Simulation summary

We ran DFT-PBEsol on Ti2Ni3 (I4/mmm) and found that its V/N is 12.5 Å3/atom.
When rhombohedral BaTiO3 (R3m) is calculated with hybrid DFT (HSE06), the computed electronic band gap is 4.04 eV. In experiments on BaTiO3 (P4mm), the band gap is 3.2 eV.
We ran SevenNet-l3i5 (machine-learned potential) on STeU (P4/nmm, tetragonal) and found that its Voigt–Reuss–Hill shear modulus is 21.46 GPa, its VRH Young's modulus is 58.58 GPa, its c11 is 89.90 GPa, its c12 is 67.97 GPa, its c13 is 57.30 GPa and its c33 is 105.8 GPa.
We ran hybrid DFT (HSE06) on LaO8Ta2Y (P2/c, monoclinic) ((2+2) SL) and found that its avg. distance from Y to its 8 NNs is 2.420 Å and its avg. distance from La to its 8 NNs is 2.482 Å.
When NaCl-type GaTe is calculated with DFT-PBEsol, the formation energy per atom is -0.23 eV per atom. When GaTe (C2/m) is measured, the formation enthalpy is -78.8 kJ/mol (298 K, calorimetry).
When HfVSe2S2 (P-3m1) (2 + 2 superlattice) is calculated with DFT-PBEsol, the magnetic moment is 0.19 Bohr magnetons per atom.
We ran hybrid DFT (HSE06) on Ca2PN3 (Cmc21) and found that its energy at which optical absorption first reaches 10 per micrometre is 4.562 eV, its 589 nm reflectivity is 12.36 %, its RI at 589 nm is 2.084, its k at 589 nm is 0.000, its RI at 193 nm is 2.502 and its k at 193 nm is 0.654.
When Ca2MoO8Se (P2/c, monoclinic) ((2+2) SL) is calculated with DFT (r2SCAN), the CBM effective mass is 3.28 m₀.
When CaSe2Y (P4/mmm, tetragonal) is calculated with r²SCAN+SOC, the electronic density of states near the Fermi level (within about 0.4 eV) is 0.309 states/eV per atom.
When AlCoFeMnSc2 (P21/m, monoclinic) ((1+1) SL) is calculated with rMS-RPBEl, the magnetic moment is 0.58 Bohr magnetons per atom.
We ran DFT-PBEsol on AuCs2CuSe2 (C2/m, monoclinic) and found that its formation energy per atom is -0.72 eV per atom.
We ran PBEsol+DMFT on BCCo2Dy (I4mm, tetragonal) and found that its largest long-lived d-shell local moment in the paramagnetic state is 0.022 μB, its largest instantaneous d-shell moment m_inst is 1.423 μB and its quasiparticle mass enhancement is 1.129.
We ran SCAN on chalcopyrite As2GeZn (I-42d, tetragonal) (remark: doubtful: it includes the strain energy of another functional's geometry) and found that its formation energy per atom is -0.19 eV per atom. When As2GeZn (I-42d) is measured, the formation enthalpy is -73.2 kJ/mol.
When Ir2V (C2/m, monoclinic) is calculated with hybrid DFT (HSE06), the formation energy per atom is -0.48 eV per atom.
We ran BEEF-vdW on AgAuTi6 (Pm-3, cubic) ((1+1) SL) and found that its electronic density of states near the Fermi level (within about 0.4 eV) is 1.286 states/eV per atom.
We ran rMS-RPBEl on CaPd2SiSn (I4mm, tetragonal) (remark: doubtful: it includes the strain energy of another functional's geometry) and found that its formation energy per atom is -0.71 eV per atom.
When Hf2NTi (Cmmm, orthorhombic) is calculated with hybrid DFT (HSE06), the computed electronic band gap is 0.00 eV.
When CoFeNi2 (P4/mmm, tetragonal) is calculated with hybrid DFT (HSE06), the magnetic moment is 1.60 Bohr magnetons per atom.
When Co2FeIr4Mn (Pmmm, orthorhombic) ((1+1) SL) is calculated with hybrid DFT (HSE06), the magnetic moment is 1.29 Bohr magnetons per atom.
We ran DFT-PBEsol on C2CrV4Zr (Amm2, orthorhombic) ((1+1) SL) and found that its formation energy per atom is -0.26 eV per atom.
We ran DFT (r2SCAN) on Co2Mn2PbSnZr2 (Pmn21, orthorhombic) ((2+2) SL) (remark: doubtful: the cells may be in different spin or electronic states, so their differences needn't come from the stated change) and found that its formation energy per atom is -0.09 eV per atom.
We ran PET-OMat-S (machine-learned potential) on FeRuV2 (P4/mmm, tetragonal) ((1+1) SL) and found that its formation energy per atom is -0.17 eV per atom.
When AlGaN4Sc2 (Pm, monoclinic) ((2+2) SL) is calculated with DFT-PBEsol, the energy at which optical absorption first reaches 10 per micrometre is 3.679 eV, the 589 nm reflectivity is 21.34 %, the RI at 589 nm is 2.717, the k at 589 nm is 0.000, the RI at 193 nm is 2.213 and the k at 193 nm is 1.894.
We ran hybrid DFT (HSE06) on a two-dimensional crystal of At2Sn (2L, θ = 180°, At atop At) and found that its E_vac − E_VBM is 5.65 eV.